DFT results

chalcopyrite silver aluminum selenide by DD-RSH-CAM with spin-orbit coupling => computed energy band gap 2.9 eV [measured: band gap 2.55 eV (chalcopyrite)]
Mg2PbP2 (P-3m1) by DD-r2SCANH with spin-orbit coupling => computed energy band gap 0.9 eV
K2Dy3O(BO3)3 (Cm) by DFT-HSE06 (remark: 4f levels left out) => computed energy band gap 5.2 eV
ThCoB (P4/nmm) by DFT-r2SCAN => computed energy band gap 0.0 eV
LiRhSe2 (R-3m) by DFT-r2SCAN => computed energy band gap 0.9 eV
Ge3F8 (C2/m) by DD-r2SCANH with spin-orbit coupling => computed energy band gap 8.1 eV
thoreaulite (SnTa2O6) by DFT-HSE06 => computed energy band gap 3.1 eV
ReP3 (Pnma) by DFT-r2SCAN => computed energy band gap 0.2 eV
Ca2BCF3 (P4/mbm) by r2SCAN+rVV10 => computed energy band gap 0.4 eV
LuI2Br (P-1) by DFT-HSE06 => computed energy band gap 4.2 eV
hexagonal nickel antimonide by r2SCAN+rVV10 => computed energy band gap 0.0 eV
NaTl(IO3)2 (R3) by r2SCANh => computed energy band gap 4.3 eV
K2PtS2 (Immm) by DFT-HSE06 => computed energy band gap 2.4 eV
WO3N (I4mm) by r2SCAN+D4 => computed energy band gap 1.1 eV
GaSi3P (Pmn2_1) by G0W0 with spin-orbit coupling => computed energy band gap 1.5 eV
scandium carbodiimide (R32) by DD-r2SCANH => computed energy band gap 5.0 eV
CaSnTeO6 (P312) by DFT-HSE06 => computed energy band gap 4.7 eV
Rb2ThO3 (C2/m) by DFT-HSE06 => computed energy band gap 4.8 eV
CsCd4As2I3 (P-4m2) by DFT-HSE06 => computed energy band gap 1.7 eV
ferroelectric RDP (rubidium dihydrogen phosphate) by r2SCAN+rVV10 => computed energy band gap 6.0 eV
BPS4 (I222) by DFT-HSE06 => computed energy band gap 3.0 eV [measured: BPS4 (alloy, Ibam): band gap 3.3 eV (UV-vis-NIR spectroscopy)]
PtHfSe2S2 (R-3m) by r2SCAN+D4 => computed energy band gap 0.8 eV
sodium lanthanum oxide (I4_1/amd) by DFT-r2SCAN => computed energy band gap 3.7 eV
silicon dichloride (Pnma) by r2SCAN+rVV10 => computed energy band gap 2.2 eV